Crystal  Space group  System  Method  Result  observed
TlAlAs2  P4/mmm  -  PET-MAD-S 1.6 (machine-learned potential)  volume 22 A^3/atom  -
LiScCoH5  P4/nmm  -  PET-OMat-S (machine-learned potential)  arithmetic mean of the Voigt and Reuss shear moduli 34.98 GPa; Young's modulus E in the Hill approximation 86.06 GPa; C11 112.1 GPa; C12 49.15 GPa; C13 22.42 GPa; C33 80.61 GPa  -
HfZrTaN3  P2_1/m  -  revPBE  formation energy per atom -1.5 eV atom⁻¹  -
InScO3  Cm  -  PBEsol  volume 13 A^3/atom  -
Ba2BiNbO6  P4/mmm  at 7.5 GPa  r2SCAN  volume change -5.113 %  -
TiO2  P3_121  -  rigid-ion Morse (force field)  volume 19 A^3/atom  TiO2 (P42/mnm): volume = 10.39 Å³/atom (diffraction)
HfSnO4  F-43m  -  PET-OMAD-S+D3(BJ) (machine-learned potential)  volume 29 A^3/atom  -
Nb2Mo2Se5S  Pm  +2.4% biaxial strain in the (001) plane, other dimensions held  PBE  average nearest-neighbor distance ⟨d_NN⟩ 2.542 Å; minimum first-shell distance around Se 2.460 Å; maximum first-shell bond length around selenium 3.163 Å  -